First-principles data

According to DFT-PBEsol, BaSr2Ru3O9 (space group P4/mmm) (-0.5% biaxial strain in the (100) plane) has a near-EF spin polarization of -0.18 % and an average in-plane stress (σxx + σyy)/2 (tensile > 0) of -1.837 GPa.
As measured, CoTi (Pm-3m) has a shear modulus of 54 GPa, a Young's modulus of 143 GPa and a C11 of 203 GPa (rectangular parallelepiped resonance). According to DFT-PBEsol, CoTi (space group Pm-3m) (remark: doubtful) has a near-EF spin polarization of 16.32 %, a polycrystalline shear modulus in the Voigt-Reuss-Hill approximation of 52.61 GPa, a polycrystalline Young's modulus (Hill) of 143.6 GPa, a second-order elastic constant C11 of 228.0 GPa, a Hill-averaged Poisson ratio of 0.364 and an isotropic aggregate VP of 5.936 km/s.
At the DFT-PBE level, an isolated sheet of VSnSe₄ (uniaxial ε = +1% along the shortest lattice translation) (remark: doubtful) shows a near-EF spin polarization of 59.16 % and a largest local spin magnetic moment μ_spin of 0.953 Bohr magnetons.
At the DFT-PBEsol level, Sr₂IrSnO₆ (space group P4/mmm) (remark: doubtful) shows a near-EF spin polarization of -8.36 %.
According to DFT-r2SCAN, CoAl (space group Pm3̄m) (with the lattice vectors of RuAl) (remark: doubtful) has a near-EF spin polarization of 40.46 % and a Hill-averaged Poisson ratio of 0.134.
At the DFT (LDA) level, Fe₂IrPd₃Ni₂ (space group Pmmm) shows a near-EF spin polarization of -27.18 % and a largest local spin magnetic moment μ_spin of 2.841 Bohr magnetons.
According to DFT-PBE, ordered Ba₀.₅Ca₀.₅MnBi₂ (space group P4mm) (remark: not the ground state) has a near-EF spin polarization of -13.96 % and a largest local spin magnetic moment μ_spin of 3.817 Bohr magnetons.
At the DFT-PBE level, Ca₂VNbO₆ (space group P4/mmm) (remark: doubtful) shows a near-EF spin polarization of 44.34 %.
According to DFT-PBEsol, La2CoZrO6 (space group P4/mmm) (remark: doubtful) has a near-EF spin polarization of -16.32 % and a largest local spin magnetic moment μ_spin of 0.267 Bohr magnetons.
According to DFT-PBEsol, CaCo₄O₈ (space group R3̄m) (uniaxial strain ε = +1% along [0001]) (remark: doubtful: the average over energy may be far from the value at the Fermi level itself, and can even change the other way) has a near-EF spin polarization of -62.25 %.
At the DFT-PBEsol level, PrAu₂Al₂ (space group P4/nmm) (under biaxial strain of +1.5% in the (110) plane) shows a near-EF spin polarization of 71.64 %, a largest local spin magnetic moment μ_spin of 2.050 Bohr magnetons and an average in-plane stress (σxx + σyy)/2 (tensile > 0) of 1.437 GPa.
According to PBE+U, Lu₂MoN₂O₂ (space group P6̄m2) (under 2.5 GPa) (remark: doubtful) has a near-EF spin polarization of -21.95 %.